DFT results

Compound, Symmetry, Case, Functional, Remark, Highest spin moment of any atom [μ_B], observed
rhombohedral BiFeO₃, R3c, -, AM05, -, 3.490, "ordered moment = 4.11 μB (rhombohedrally distorted perovskite, single crystal, for Fe)"
Ga₅AlP₆, P3m1, "neutral V_Ga center (site 1 of 5), 48-atom cell", DFT-PBE, -, 0.243, -
Li₂ZrTeO₆, R3, "Pb_Li center (site 2 of 2), 25% Pb", LAK, -, 0.191, -
LuFeGaO4, Cm, -, DFT (r2SCAN), -, 3.655, -
CrBr3, R-3, "sheet, 1 layer", hybrid DFT (HSE06), -, 3.102, -
CoRu(110) surface, P4/mmm, 7.2 Å film, r²SCAN+rVV10, doubtful, 1.862, -
TiBrCl, P4/nmm, "(100) surface, 6.6 Å film", DFT (LDA), -, 1.412, -
CdCl2-type NiCl₂, -, -, DFT (LDA), -, 1.414, "ordered moment = 2.11 μB (CdCl2 type, for Ni)"
NiClI, R3m, "ultrathin sheet, 1 layer", hybrid DFT (HSE06), -, 1.555, -
CeB₆(111) surface, Pm3̄m, 4.7 Å film, DFT (LDA), -, 0.459, -
CoC₂N₂S₂, C2/m, "ultrathin sheet, 1 layer", DFT (LDA), -, 0.760, -
MnCl₂, Ccce, -, DFT (r2SCAN), -, 4.394, -
orthorhombic Ba₂SiO₄, Pnma, "N_O center (3-fold site), 1 in 16", DFT-PBEsol, doubtful, 0.267, -
ZrVF6, I4/mmm, -, LDA+U, -, 2.658, -
NdAlO₃ perovskite, R3̄c, -, DFT-PBEsol, -, 2.833, -
InGaS₃, R3c, "neutral V_Ga center, 40-atom cell", DFT (r2SCAN), -, 0.208, -